Q: What does r²SCAN give for β-tin-type InSb (I-4m2) (-1% biaxial strain in the (001) plane)?
A: The volume is 27 Å³/atom.
Measurements on unstrained InSb (F-43m) find a volume of 33.85 Å³/atom (diffraction).